First-principles data

PBEsol gives Ag<sub>2</sub>NiO<sub>2</sub> (space group R-3m, #166) an a-axis length of 2.861 Å and a c-axis lattice parameter of 24.80 Å. In experiments on it, a = 2.915, c = 24.092 Å (diffraction).
r2SCAN predicts that gold incorporated on the manganese sublattice in cesium tetrachloromanganate(II) (space group C2/m, #12) (1 in 4) has an a-axis length of 7.413 Å, a cell parameter along the b axis of 7.410 Å, a c-axis lattice parameter of 9.104 Å, an average distance from the dopant site to its 6 nearest neighbors of 2.707 Å and a change in average atomic volume of 2.538 %.
PBEsol predicts that a (111) thin film of vanadium (about 8 Å thick) has an a-axis length of 4.185 Å, a mean nearest-neighbour distance of 2.376 Å and an out-of-plane distance between the outermost atoms of 6.243 Å.
r2SCAN gives Tl substituting for In (site 2 of 3) in Ag3CuIn4Te8 (space group P-4) (1 in 8) an a-axis length of 6.440 Å, a c-axis lattice parameter of 12.84 Å, an average distance from the dopant site to its 4 nearest neighbors of 2.895 Å and a change in average atomic volume of 0.465 %.
r2SCAN+D3(BJ) predicts that zinc incorporated on the copper sublattice in CuAu-ordered copper aluminum diselenide (1 in 8) has an a-axis length of 3.939 Å, a c-axis lattice parameter of 5.523 Å, an average distance from the dopant site to its 8 nearest neighbors of 2.683 Å and a change in average atomic volume of 1.573 %.
r2SCAN gives chlorine incorporated on the oxygen sublattice (site 3 of 4) in Cu<sub>3</sub>Nb<sub>2</sub>O<sub>8</sub> (space group P-1, #2) (12.5% Cl) (remark: not the ground state) an a-axis length of 5.358 Å, a cell parameter along the b axis of 5.601 Å, a c-axis lattice parameter of 6.215 Å, an average distance from the dopant site to its 3 nearest neighbors of 2.432 Å and a change in average atomic volume of 8.402 %.
r2SCAN+rVV10 gives bismuth incorporated on the molybdenum sublattice (site 1 of 2) in Mo<sub>2</sub>VSnS<sub>8</sub> (space group P3m1, #156) (1 in 6) an a-axis length of 3.359 Å, a c-axis lattice parameter of 24.37 Å, an average distance from the dopant site to its 6 nearest neighbors of 2.734 Å and a change in average atomic volume of 3.913 %.
r2SCAN predicts that Cd substituting for Na in Fr2NaRhF6 (space group Fm-3m) (1 in 4) has an a-axis length of 8.859 Å, an average distance from the dopant site to its 6 nearest neighbors of 2.305 Å and a change in average atomic volume of -0.161 %.
r2SCAN gives ordered Rb<sub>0.5</sub>K<sub>0.5</sub>N<sub>2</sub> (space group C2/m, #12) an a-axis length of 7.738 Å, a cell parameter along the b axis of 4.496 Å, a c-axis lattice parameter of 7.757 Å, a calculated density of 2.558 g/cm^3, a mean nearest-neighbour distance of 1.703 Å and a ∠(a, c) of the conventional cell of 119.7 degrees.
PBEsol gives Cu<sub>2</sub>CoPbSe<sub>4</sub> (space group Fmm2, #42) an a-axis length of 8.120 Å, a cell parameter along the b axis of 8.131 Å, a c-axis lattice parameter of 10.88 Å, a calculated density of 6.557 g/cm^3, a mean nearest-neighbour distance of 2.374 Å and an average distance between Co and its 4 nearest neighbours of 2.288 Å.
r2SCAN gives As substituting for N (site 4 of 5) in Nb4V2CN5 (space group P3m1) (1 in 20) an a-axis length of 2.961 Å, a c-axis lattice parameter of 16.37 Å, an average distance from the dopant site to its 7 nearest neighbors of 2.396 Å and a change in average atomic volume of 2.931 %.
r2SCAN predicts that vanadium aluminum carbide (space group R3m, #160) has an a-axis length of 2.882 Å, a c-axis lattice parameter of 19.75 Å, a calculated density of 4.941 g/cm^3, a mean nearest-neighbour distance of 2.186 Å and a shortest interatomic distance of 2.005 Å. When V2AlC (P63/mmc) is measured, the density is 4.81 g/cm³ (polycrystal).